Simulation summary

1. MgZn4O5 (Cm), -2.4% biaxial strain in the (100) plane: DFT-PBE lattice parameter a 10.85 Å, b-axis lattice constant 3.198 Å, lattice constant c 7.809 Å, theoretical density 5.040 g/cm³, average distance from each atom to its closest neighbor 1.979 Å, minimum distance from Zn to its nearest neighbors 1.984 Å
2. Ta6ZrC7 (#166), under an applied pressure of 16 GPa: DFT-PBEsol lattice parameter a 3.112 Å, lattice constant c 53.43 Å, theoretical density 14.01 g/cm³, average distance from each atom to its closest neighbor 2.194 Å, minimum distance from Ta to its nearest neighbors 2.183 Å, longest Ta bond length in the first coordination shell 2.196 Å
3. ScNaO2 (#141), under an applied pressure of 4.5 GPa: DFT-PBEsol lattice parameter a 4.349 Å, lattice constant c 9.188 Å, theoretical density 3.820 g/cm³, average distance from each atom to its closest neighbor 2.101 Å, minimum distance from O to its nearest neighbors 2.072 Å, longest O bond length in the first coordination shell 2.186 Å
4. V3Li2TeO8 (#186): PBE+U lattice parameter a 5.962 Å, lattice constant c 10.19 Å
5. VLaCa2O6 (#14): PBE+U lattice parameter a 5.572 Å, b-axis lattice constant 5.936 Å, lattice constant c 9.857 Å, conventional unit-cell parameter β 124.3 degrees
6. olivine Mg2SiO4, under an applied pressure of 7.5 GPa: DFT-r2SCAN lattice parameter a 9.943 Å, b-axis lattice constant 5.859 Å, lattice constant c 4.694 Å, theoretical density 3.417 g/cm³, average distance from each atom to its closest neighbor 1.738 Å, minimum distance from Mg to any other atom 2.001 Å; vs measured: Mg2SiO4 (Pnma): a = 10.201, b = 5.984, c = 4.755 Å (diffraction, on the paper's own axes); Mg2SiO4 (forsterite, Pnma) at ambient pressure: density 3.22 g/cm³ (theoretical density)
7. Mg3B5C (#38), -1.2% equibiaxial strain in (010): DFT-PBE lattice parameter a 3.473 Å, b-axis lattice constant 3.015 Å, lattice constant c 15.50 Å, theoretical density 2.844 g/cm³, average distance from each atom to its closest neighbor 1.948 Å, minimum distance from B to its nearest neighbors 1.643 Å
8. GeSb (#225): DFT-PBE lattice parameter a 5.811 Å, theoretical density 6.581 g/cm³, average distance from each atom to its closest neighbor 2.905 Å, minimum distance from Ge to any other atom 2.905 Å
9. ordered InP0.5As0.5 (#25), +1.5% equibiaxial strain in (001): DFT-PBEsol lattice parameter a 4.298 Å, b-axis lattice constant 4.298 Å, lattice constant c 17.62 Å, theoretical density 5.135 g/cm³, average distance from each atom to its closest neighbor 2.593 Å, minimum distance from P to its nearest neighbors 2.573 Å
10. TiMoCSn (#25), under an applied pressure of 6 GPa: DFT-PBEsol lattice parameter a 2.950 Å, b-axis lattice constant 2.980 Å, lattice constant c 7.456 Å, theoretical density 6.955 g/cm³, average distance from each atom to its closest neighbor 2.187 Å, minimum distance from Mo to its nearest neighbors 1.956 Å
11. TiGeSi (#43): DFT-PBE lattice parameter a 4.936 Å, b-axis lattice constant 8.697 Å, lattice constant c 8.467 Å, theoretical density 5.430 g/cm³, average distance from each atom to its closest neighbor 2.594 Å, minimum distance from Ti to its nearest neighbors 2.594 Å
12. ordered Sc0.5Ga0.5N (#115): DFT-PBE lattice parameter a 3.348 Å, lattice constant c 4.722 Å, theoretical density 4.476 g/cm³, average distance from each atom to its closest neighbor 2.029 Å
13. V5Ni3Ga18 (Cm): DFT-PBE lattice parameter a 12.64 Å, b-axis lattice constant 4.065 Å, lattice constant c 16.67 Å, conventional unit-cell parameter β 105.1 degrees
14. alpha-quartz SiO2, -1.2% equibiaxial strain in (0001): DFT-PBE lattice parameter a 4.969 Å, lattice constant c 5.529 Å, theoretical density 2.532 g/cm³, average distance from each atom to its closest neighbor 1.625 Å, minimum distance from Si to its nearest neighbors 1.625 Å, longest Si bond length in the first coordination shell 1.629 Å; vs measured: unstrained SiO2 (quartz, P3121): a = 4.903, c = 5.393 Å; unstrained SiO2 (β-quartz (low-temperature form, trigonal), P3121): density 2.65 g/cm³ (293 K)
15. ordered Ta0.75Nb0.25C (#221): DFT-PBE lattice parameter a 4.479 Å, theoretical density 12.64 g/cm³, average distance from each atom to its closest neighbor 2.239 Å
16. TiHfSrBaO6 (#216), under an applied pressure of 5 GPa: DFT-PBEsol lattice parameter a 7.992 Å, theoretical density 7.120 g/cm³, average distance from each atom to its closest neighbor 2.134 Å
17. ZrHfPb2O6 (#107): DFT-PBEsol lattice parameter a 5.811 Å, lattice constant c 8.419 Å, theoretical density 9.114 g/cm³, average distance from each atom to its closest neighbor 2.130 Å
18. In2CuCoLi4 (#160): DFT-PBEsol lattice parameter a 4.346 Å, lattice constant c 21.50 Å, theoretical density 5.381 g/cm³, average distance from each atom to its closest neighbor 2.634 Å
19. NbMoCN (#160): DFT-PBE lattice parameter a 3.136 Å, lattice constant c 15.34 Å, theoretical density 8.195 g/cm³, average distance from each atom to its closest neighbor 2.145 Å, minimum distance from Nb to its nearest neighbors 2.197 Å, longest Nb bond length in the first coordination shell 2.212 Å
20. spinel FeCr2S4 (Fd-3m): DFT-r2SCAN lattice parameter a 9.957 Å, theoretical density 3.877 g/cm³, average distance from each atom to its closest neighbor 2.331 Å; vs measured: a = 9.98 Å (cubic spinel, 15 K, neutron powder diffraction), density 3.866 g/cm³ (daubreeite, spinel type, 298 K, X-ray diffraction)
21. Al3GaB2N6 (#156): DFT-PBE lattice parameter a 2.979 Å, lattice constant c 14.54 Å, theoretical density 3.809 g/cm³, average distance from each atom to its closest neighbor 1.735 Å
22. CuPt-ordered In0.5Ga0.5As (#160), +3% equibiaxial strain in (0001): DFT-PBEsol lattice parameter a 4.280 Å, lattice constant c 20.10 Å, theoretical density 5.224 g/cm³, average distance from each atom to its closest neighbor 2.526 Å, minimum distance from As to its nearest neighbors 2.452 Å, longest As bond length in the first coordination shell 2.641 Å
23. Cu2Au3Pd2Si3 (#10), -0.8% strain applied along the [010] axis: DFT-PBEsol lattice parameter a 5.859 Å, b-axis lattice constant 2.814 Å, lattice constant c 9.495 Å, theoretical density 11.12 g/cm³, average distance from each atom to its closest neighbor 2.460 Å, minimum distance from Cu to its nearest neighbors 2.371 Å
24. ordered Ga0.4Al0.6P (#44): DFT-PBEsol lattice parameter a 3.863 Å, b-axis lattice constant 19.30 Å, lattice constant c 5.454 Å, theoretical density 3.064 g/cm³, average distance from each atom to its closest neighbor 2.362 Å